Computed values

Cd3HgTl2Te5 (Pm, No. 6)
functional: r2SCAN+rVV10
volume per atom: 34.0 Å^3/atom

AgSbTe (P-1)
functional: r2SCAN+rVV10
volume per atom: 30.1 Å^3/atom

Mn7Ti5N2 (I-4m2, No. 119)
functional: r2SCAN
bulk modulus B: 114 GPa

RuAlBiTe5 (Cm, No. 8)
functional: r2SCAN+rVV10
magnetic moment: 0.00 Bohr magnetons per atom

VMgO2 (P4/mmm, No. 123)
functional: r2SCAN+U
modulus of rigidity: 120 GPa
modulus of elasticity in tension: 293 GPa

Ti13K12Te26 (R-3, No. 148)
functional: PBEsol
remark: the magnetic order is undecided
magnetic moment: 0.23 Bohr magnetons per atom

SnMn3(1 0 0) slab (Pm-3m, No. 221)
functional: r2SCAN
γ_surf: 1.30 J m-2

CoHfP (Pnma, No. 62)
functional: PBEsol+DMFT at 600 K with a fixed double counting
minimum of the magnetic-ion character at the VBM and at the CBM (DMFT, 0 if gapless or if the gap is set by a wide band): 0.00 %

Cr2Ge (Pmmn, No. 59)
functional: r2SCAN
energy relative to the most stable decomposition products: 3 meV per atom
total density of states (TDOS) at EF: 0.72 per eV per atom

corundum-type Rh2O3
functional: r2SCAN
formation energy from the elements: -0.89 eV atom⁻¹
measured: Rh2O3 (phase not stated): formation enthalpy = -91.5 kcal/mol, or -0.794 eV/atom (298 K)

CuAg2SbO4 (P-1, No. 2)
functional: r2SCAN+rVV10
volume per atom: 14.2 Å^3/atom

La2MnGa10 (I4/mmm)
functional: r2SCAN
D_calc: 6.75 g/cm³
crystal binding energy relative to isolated atoms: 3.50 eV atom⁻¹
total density of states (TDOS) at EF: 0.281 per eV per atom

GaRh4Fe3 (P4_2/mmc, No. 131)
functional: r2SCAN
magnetic moment: 1.66 Bohr magnetons per atom

VFe4Si2 (P42/mnm), double counting: fixed, bands: r2scan, kelvin: 600
functional: r2SCAN+DMFT at 600 K with a fixed double counting, paramagnetic
gap in the paramagnetic DMFT spectral function: 0.0 eV

Ni3Mo2N4 (R-3m)
functional: r2SCAN
largest atom-resolved magnetic moment: 1.47 μ_B
saturation magnetization: 0.00 T
magnitude of the spin polarization at the Fermi level: 0.00 %
lowest energy among non-FM spin configurations, referenced to FM: -42 meV per magnetic atom

MoSbS4 (P-1, No. 2)
functional: r2SCAN+rVV10
D_calc: 4.26 g/cm³
energy relative to the most stable decomposition products: 42 meV per atom
crystal binding energy relative to isolated atoms: 4.10 eV atom⁻¹

A15 Mo3Si (Pm-3n)
functional: r2SCAN
formation energy from the elements: -0.33 eV atom⁻¹
measured: formation enthalpy = -118.4 kJ/mol (298 K, thermochemical tables)

β-Li3Sb
functional: r2SCAN
computed bandgap: 1.10 eV
measured: band gap = 1.25 eV (β)

MoInO6 (P2, No. 3)
functional: r2SCAN+rVV10
magnetic moment: 0.00 Bohr magnetons per atom

V2TaC2 (R-3m, No. 166)
functional: r2SCAN
magnetic moment: 0.00 Bohr magnetons per atom

zinc-blende CdTe (F-43m, No. 216)
functional: r2SCAN+rVV10
formation energy from the elements: -0.52 eV atom⁻¹
measured: formation enthalpy = -100.8 kJ/mol (zincblende, 300 K)

SiBr (P-3m1, No. 164)
functional: diffusion Monte Carlo on cohesion (with LDA's fixed nodes)
DMC cohesive energy: 3.58 eV atom⁻¹

VPdAu (Imm2)
functional: r2SCAN
D_calc: 12.67 g/cm³
crystal binding energy relative to isolated atoms: 4.33 eV atom⁻¹
total density of states (TDOS) at EF: 0.32 per eV per atom

HfV2O5 (P21/c)
functional: r2SCAN+U
D_calc: 6.99 g/cm³
energy relative to the most stable decomposition products: 28 meV per atom

Fe3Co3Pt2 (Amm2)
functional: r2SCAN
bulk modulus B: 206 GPa

Mn4N3 (C2/m)
functional: r2SCAN
formation energy from the elements: -0.58 eV atom⁻¹

CuAlSnGeAs4 (I-4), no spin
functional: r2SCAN
formation energy from the elements: -0.21 eV atom⁻¹

ScPdZnF7 (P1, No. 1)
functional: r2SCAN
volume per atom: 14.1 Å^3/atom

rhombohedral FeLaO3 (R-3c, No. 167)
functional: r2SCAN+U
formation energy from the elements: -2.84 eV atom⁻¹
measured: FeLaO3 (Pnma): formation enthalpy = -1351 kJ/mol, or -2.801 eV/atom (compiled experimental thermochemistry)

TlVH (P4/nmm, No. 129)
functional: r2SCAN
magnetic moment: 0.00 Bohr magnetons per atom

ScAg2Cl7 (C2/m, No. 12)
functional: r2SCAN+rVV10
largest atom-resolved magnetic moment: 0.37 μ_B
saturation magnetization: 0.00 T
lowest energy among non-FM spin configurations, referenced to FM: -14 meV per magnetic atom

SnPtF7 (C2, No. 5)
functional: r2SCAN+rVV10
formation energy from the elements: -2.04 eV atom⁻¹